Sn2Ag in Fm-3m, cubic was studied in GGA-PBEsol, where its volume equals 25 Å³/atom.
Nb4HfC5 in R-3m, rhombohedral was studied in GGA-PBE, where its volume equals 11 Å³/atom.
LiAgSb2Br12 in R-3m, rhombohedral (at 5 GPa) was studied in GGA-PBEsol, where its volume equals 32 Å³/atom.
AlGaSc2O6 in R3, rhombohedral (+1.5% biaxial strain in the (0001) plane) was studied in MACE-MPA-0 (machine-learned potential), where its energy relative to the unstrained cell equals 5.612 meV/atom and its mean in-plane stress, positive in tension equals 5.596 GPa.
Within PBE+U, Fe4La8O17 in C2, monoclinic is found to have a volume of 14 Å³/atom.
Within GGA-PBEsol, HfSi2O6 in C222 (-1.6% biaxial strain in the (100) plane) is found to have a volume of 17 Å³/atom.
AgInTe2 in P-42_1m, tetragonal (+4.5% biaxial strain in the (100) plane, other dimensions held) was studied in r²SCAN, where its mean distance to the nearest neighbour equals 2.875 Å, its shortest distance from In to its first shell of neighbours equals 3.018 Å and its longest distance from In to its first shell of neighbours equals 3.236 Å.
Within MEAM (force field), Ni9Fe2Mn in P-3m1, trigonal (remark: without LO-TO splitting) is found to have a top optical phonon of 309 cm-1.
Within r²SCAN, MoNb3Se8 in Pmm2, orthorhombic (-3% biaxial strain in the (010) plane) (remark: doubtful: it includes the strain energy of another functional's geometry) is found to have an energy relative to the unstrained cell of 40.70 meV/atom.
Within r2SCAN+rVV10, OsO4 in C2/c, monoclinic is found to have a calculated smallest direct gap of 3.469 eV.
Within HSE, W3MoO12 in Pmm2 (+1.6% biaxial strain in the (001) plane, other dimensions held) is found to have a calculated band gap of 1.4 eV.
Within PET-MAD-S 1.6 (machine-learned potential), B-Ta2O5 (+0.75% biaxial strain in the (010) plane) is found to have a volume of 12 Å³/atom. Measurements on unstrained Ta2O5 (Pmmm) find a volume of 12.73 Å³/atom (diffraction).
Mo3WN4 in P-3m1, trigonal was studied in SCAN, where its density of states within about 0.2 eV of the Fermi level equals 0.340 states/eV per atom.
Within r2SCAN+D3(BJ), W4SSe6Te in Cm is found to have a lattice constant a of 26.97 Å, a lattice constant b of 3.311 Å, a lattice constant c of 5.730 Å, a density of 9.090 g/cm³, a mean distance to the nearest neighbour of 2.515 Å and a β of the conventional cell of 102.3 °.
Within GGA-PBEsol, BeTeO4 in I-4 (remark: without LO-TO splitting) is found to have a top optical phonon of 812 cm-1.
MgBaTe2O7 in Ama2, orthorhombic (-3% uniaxial strain along [100]) was studied in DFT-LDA, where its calculated smallest direct gap equals 2.140 eV.
Within GGA-PBEsol, GeAs2S2Te2 in Cm is found to have an energy of formation of 0.0 eV/atom.
Within GGA-PBE, NbTaSe5 in Pm, monoclinic is found to have a density of 5.512 g/cm³, a mean distance to the nearest neighbour of 2.517 Å, a lattice constant a of 5.170 Å, a lattice constant b of 5.011 Å, a lattice constant c of 8.193 Å and a β of the conventional cell of 108.3 °.
Within GGA-PBEsol, an ultrathin sheet of Sb2S3 is found to have a mean in-plane Young's modulus of the sheet of 73.90 N/m.
Within Tersoff (force field), α-quartz SiO2 in P3_221, trigonal (-1.5% uniaxial strain along [1-100]) is found to have an energy relative to the unstrained cell of 0.762 meV/atom and a uniaxial stress, positive in tension of -1.166 GPa.
HfY2GeO7 in Cm, monoclinic (at 5 GPa) was studied in GGA-PBE (remark: doubtful), where its hole mass (harmonic mean over directions) equals 8.001 m_e.
B12GeC2 in Cm (-1.2% uniaxial strain along [001]) was studied in GGA-PBE, where its calculated band gap equals 2.5 eV.
Within r²SCAN, TaRuCoAl in P4mm is found to have a volume of 14 Å³/atom.
Al3RhIr2 in P4/mmm, tetragonal was studied in r²SCAN, where its calculated band gap equals 0.0 eV.
Within r2SCAN+rVV10, RuMoN2 in R-3m (at 2 GPa) is found to have a density of states within about 0.2 eV of the Fermi level of 0.716 states/eV per atom and a mean Fermi velocity of 4.475 10⁵ m/s.
Within r²SCAN, SnGePb6 in P-42m, tetragonal (+0.75% biaxial strain in the (001) plane) is found to have a density of states within about 0.2 eV of the Fermi level of 0.222 states/eV per atom, an energy relative to the unstrained cell of 0.537 meV/atom and a mean in-plane stress, positive in tension of 0.269 GPa.
Within r2SCAN+rVV10, MnCuSb in F-43m, cubic (remark: not the ground state) is found to have a density of states within about 0.2 eV of the Fermi level of 0.323 states/eV per atom, a mean Fermi velocity of 6.430 10⁵ m/s, a spin polarisation near the Fermi level of 1.32 % and a largest spin moment on one atom of 4.268 μB. Measurements on it find an ordered moment of 3.8 μB (single crystal, for Mn, single-crystal neutron diffraction at low temperature).
Ag2Mo5 in Fmmm, orthorhombic was studied in TPSS (remark: doubtful: it includes the strain energy of another functional's geometry), where its energy of formation equals 0.3 eV/atom.
Within GGA-PBEsol, Be2Ge in Fm-3m, cubic (+0.75% biaxial strain in the (110) plane) is found to have a density of states within about 0.2 eV of the Fermi level of 0.088 states/eV per atom, an energy relative to the unstrained cell of 0.859 meV/atom and a mean in-plane stress, positive in tension of 1.561 GPa.
RbO4I in F-43m, cubic was studied in AM05, where its bulk modulus equals 9 GPa.
Within HSE06@PBE, 3R-MoSe2 (-1% biaxial strain in the (0001) plane) is found to have a calculated band gap of 1.2 eV. In experiments on MoSe2 (R3m), the optical gap is 1.54 eV (nanostructure, 1 layer, photoluminescence).
Within DFT-LDA, InCu in R-3m, rhombohedral (remark: doubtful: it includes the strain energy of another functional's geometry) is found to have an energy relative to the P3m1 structure of -47.23 meV/atom.